First-principles data

OFR2 gives Cu$_{12}$Sb$_4$S$_{13}$ tetrahedrite a formation energy per atom of -0.3 eV atom⁻¹. Experiment gives it a formation enthalpy of -929 kJ/mol, or -0.332 eV per atom (at 298 K, by electromotive force measurements). r2SCAN+D3 gives T′-Nd2CuO4 (space group I4/mmm) a formation energy per atom of -2.9 eV atom⁻¹. RPBE predicts that terbium manganite (space group Pnma) has a formation energy per atom of -2.5 eV atom⁻¹. HSE06 hybrid DFT predicts that Tb$_2$Ba$_3$P$_4$S$_{16}$ (space group Pbcn) has a formation energy per atom of -1.3 eV atom⁻¹. GGA-PBE predicts that V$_4$Ba$_2$Te$_3$O$_{18}$ (space group C2/c) (remark: it relaxed far from the starting structure) has a formation energy per atom of -2.1 eV atom⁻¹. r2SCAN0 predicts that half-Heusler SnPdHf (space group F$\bar{4}$3m) has a formation energy per atom of -0.9 eV atom⁻¹. revPBE predicts that AlB2-type lutetium diboride has a formation energy per atom of -0.7 eV atom⁻¹. r2SCAN meta-GGA predicts that SrO2 (space group I4/mmm) has a formation energy per atom of -2.1 eV atom⁻¹. Experiment gives it a formation enthalpy of -641.42 kJ/mol (298 K). revPBE gives Cd$_4$As$_2$I$_3$ (space group Pa$\bar{3}$) a formation energy per atom of -0.4 eV atom⁻¹. PBE0 gives GdVO4 (space group I41/amd) a formation energy per atom of -3.1 eV atom⁻¹. GGA-PBE gives caesium silver bismuth chloride double perovskite a formation energy per atom of -1.4 eV atom⁻¹. HSE06 hybrid DFT gives D019 lanthanum trialuminide a formation energy per atom of -0.5 eV atom⁻¹. Experiment gives it a formation enthalpy of -176 kJ/mol (powder, direct calorimetry). BEEF-vdW predicts that B2 ZnTm has a formation energy per atom of -0.4 eV atom⁻¹. BEEF-vdW gives Sn$_2$Ga$_2$S$_5$ (space group Pna2$_1$) a formation energy per atom of -0.6 eV atom⁻¹. revPBE+D3 gives wurtzite-stannite CdCu$_2$SiS$_4$ a formation energy per atom of -0.5 eV atom⁻¹. AM05 predicts that copper indium ditelluride (space group I$\bar{4}$2d) has a formation energy per atom of -0.2 eV atom⁻¹. In experiments on it, the formation enthalpy is -107.1 kJ/mol.